rhombohedral Sc₄S (R-3m, #166) by HISS => electronic density of states near the Fermi level (within about 0.2 eV) 1.037 states/eV per atom, C11 131.6 GPa, C12 45.04 GPa, C13 24.82 GPa, C33 149.4 GPa, C44 4.03 GPa
Cu2As (P4/nmm) by DFT-PBEsol => electronic density of states near the Fermi level (within about 0.2 eV) 0.348 states/eV per atom
orthorhombic iron monoboride (FeB) (Cmcm, #63) by r2SCAN+rVV10 => electronic density of states near the Fermi level (within about 0.2 eV) 0.468 states/eV per atom, average Fermi velocity 3.902 10⁵ m/s, degree of spin polarisation around E_F -48.64 %, largest single-site spin moment (m_max) 2.033 μB; vs observed: FeB (Pnma): ordered moment = 1.1 μB (for Fe, 4 K, magnetisation)
tetragonal VMnZn (I4mm, #107) by DFT-r2SCAN => electronic density of states near the Fermi level (within about 0.2 eV) 0.532 states/eV per atom, average Fermi velocity 1.644 10⁵ m/s
MgTiPtCu (F-43m), on the lattice of MgTiPtPd by BLYP => electronic density of states near the Fermi level (within about 0.2 eV) 0.861 states/eV per atom, average Fermi velocity 3.058 10⁵ m/s
tetragonal Ni₆GeAs (P4/mmm, #123), on the lattice of Ni6SnAs by DFT-HSE06 => electronic density of states near the Fermi level (within about 0.2 eV) 0.368 states/eV per atom
orthorhombic V₅Ge (Cmmm, #65), at 15 GPa by AM05 => electronic density of states near the Fermi level (within about 0.2 eV) 0.867 states/eV per atom
MoPt2-type VPt₂ (Immm, #71) by DFT-PBEsol => electronic density of states near the Fermi level (within about 0.2 eV) 0.682 states/eV per atom, average Fermi velocity 4.666 10⁵ m/s